| Crystal | Space group | Case | Theory | Result | observed |
|---|---|---|---|---|---|
| NiSi | Pmmn | +1.8% shear strain between [010] and [100] | PET-MAD-S 1.6 (machine-learned potential) | energy difference ΔE with respect to the unstrained lattice 1.148 meV atom⁻¹; shear component of the stress tensor 1.802 GPa | - |
| Pb3Ge2O7 | R-3c | - | SevenNet-0 (machine-learned potential) | heat of formation -1.49 eV/atom | - |
| Ti3Au3Zn3Al2Ga | P-1 | P-1-type order, 67% pairs of dissimilar atoms | r2SCAN | computed energy band gap 0.00 eV | - |
| ThCr2Si2-type BaPd2As2 | I4/mmm | under 3 GPa | optPBE-vdW | computed energy band gap 0.00 eV | BaPd2As2 (I4/mmm) at ambient pressure: band gap 0 eV (a metal, no gap) |
| Mn4FePtNi4 | P4/m | - | PBEsol | lowest optical phonon frequency at Γ (imaginary shown as negative) 87.71 1/cm | - |
| ramsdellite titanium dioxide | Pnma | -1.5% [010] uniaxial strain | r2SCAN | computed lowest direct bandgap 3.138 eV | unstrained TiO2 (anatase, I41/amd): smallest direct gap 3.5 eV |
| BaMnAs2O8 | C2/m | - | MGGAC | net magnetic moment μ 0.25 μB/atom | - |
| Mg3Cd3S4Se2 | P3m1 | in the Mg3Zn3S4Se2 lattice | r2SCAN | C33 121.0 GPa; C44 7.94 GPa; Voigt-Reuss-Hill Poisson ratio ν_VRH 0.455; polycrystalline longitudinal elastic wave velocity vl 4.940 km/s; transverse acoustic velocity vT in polycrystalline form 1.422 km/s; Debye characteristic temperature from elastic data 171.9 K | - |
| Ti5Te8 | C2/m | - | r2SCAN | theoretical density 6.174 g/cm³; mean NN distance 2.748 Å; a-axis length 12.81 Å; b-axis lattice constant 7.837 Å; c-axis length 9.273 Å; conventional-cell β 133.3 ° | - |
| SnHfMoS6 | P3m1 | - | HSEsol+SOC | computed energy band gap 0.00 eV | - |
| Ag5Cu | P4/mmm | - | r2SCAN | C33 120.6 GPa; C44 42.06 GPa; Voigt-Reuss-Hill Poisson ratio ν_VRH 0.391; polycrystalline longitudinal elastic wave velocity vl 3.762 km/s; transverse acoustic velocity vT in polycrystalline form 1.594 km/s; Debye characteristic temperature from elastic data 211.4 K | - |
| Fe3Al2Si | P-3m1 | - | PBEsol | net magnetic moment μ 0.15 μB/atom | - |
| Nb2Au | I4/mcm | - | HSE06 | electronic DOS in a window of about ±0.2 eV centered on the Fermi energy 0.607 states/eV per atom | - |
| RuPt6Ni | P4/mmm | - | PBEsol | heat of formation -0.01 eV/atom | - |
| tetragonal bismuth ferrite | - | -1.5% [100] uniaxial strain | SCAN | largest on-site spin moment 3.941 μB | unstrained BiFeO3 (R3c): ordered moment 3.8 μB (for Fe, approximate) |
| MgZn4S3Se2 | R3m | - | HSE06 | computed energy band gap 2.55 eV | - |